Crystal, Symmetry, System, Functional, Remark, Highest Γ-point phonon frequency [cm-1], observed
AlNbO₄ (aluminum orthoniobate), Cmmm, +2.4% biaxial (010) strain at constant perpendicular cell length, DFT-PBE, without LO-TO splitting, 742, -
ordered Cd₀.₂Zn₀.₈S₀.₈Se₀.₂, R3m, -, Stillinger-Weber (force field), without LO-TO splitting, 458, -
Ge3Si5C4, Pm, -, MACE-MPA-0 (machine-learned potential), doubtful: it relaxed to a cell whose proportions differ from the given one's by over 8%; without LO-TO splitting, 803, -
Au3PdSn4, P2/m, -, PET-OMat-S (machine-learned potential), without LO-TO splitting, 182, -
Mg₃SnO₄, Cmmm, -, MACE-MPA-0 (machine-learned potential), without LO-TO splitting, 541, -
VTiO₃, Pm-3m, at 4 GPa, MACE-MPA-0 (machine-learned potential), without LO-TO splitting, 595, -
SnSi2GeO8, C2, +2.4% uniaxial strain along [010], DFT-PBEsol, without LO-TO splitting, 1071, -
ordered AlP₀.₅As₀.₅, R3m, -, DFT-PBEsol, without LO-TO splitting, 416, -
ordered ZnSe₀.₅Te₀.₅, Pm, -, Stillinger-Weber (force field), without LO-TO splitting, 319, -
MnFeNi6, P4/mmm, -, PET-OMat-S (machine-learned potential), without LO-TO splitting, 283, -
TaTiSi2, Cmmm, -, RPBE, without LO-TO splitting, 369, -
Pb₂HgS₂Te, P3m1, -, PET-OMAD-S (machine-learned potential), without LO-TO splitting, 211, -
Cd₂ZnS₂Se, I-4m2, (001) plane strained biaxially by +1%, DFT (LDA), without LO-TO splitting, 304, -
ScGa2AlO6, R3, -, MACE-MPA-0 (machine-learned potential), without LO-TO splitting, 657, -
HfTi₂VO₈, Cmmm, -, CHGNet 0.3.0 (machine-learned potential), without LO-TO splitting, 792, -
Au₃Hg₂, C2/m, -, DFT-PBEsol, without LO-TO splitting, 142, -
rutile tin(IV) oxide, -, (001) plane strained biaxially by +2%, MACE-MPA-0 (machine-learned potential), without LO-TO splitting, 675, "unstrained SnO2 (rutile, P42/mnm): highest zone-centre phonon 777 cm⁻¹ (single crystal, B2g mode)"
PbSnSSe, R3m, -, DFT-PBE, without LO-TO splitting, 179, -
TiSiO₄ (titanium orthosilicate), Cmmm, (010) plane strained biaxially by +1.6%, DFT-PBE, without LO-TO splitting, 806, -
Sc₂O₃ (scandium sesquioxide), R-3c, in the unit cell of In₂O₃, DFT-PBEsol, without LO-TO splitting, 554, "unstrained Sc2O3 (Ia-3): highest zone-centre phonon 669 cm⁻¹ (powder, Raman)"
sudovikovite (platinum(IV) selenide), -, -, DFT (LDA), without LO-TO splitting, 220, -
cuprite red copper oxide, -, uniaxial strain ε = +3% along [110], MACE-MPA-0 (machine-learned potential), without LO-TO splitting, 596, unstrained Cu2O (Pn-3m): highest zone-centre phonon 79 meV (Γ4- (Γ15-) mode)
SnSi5, P3m1, -0.5% biaxial strain in the (0001) plane, PET-MAD-S 1.6 (machine-learned potential), without LO-TO splitting, 496, -
WTe2, -, "sheet, -0.5% biaxial strain in its plane", PET-OMAD-S (machine-learned potential), without LO-TO splitting, 246, -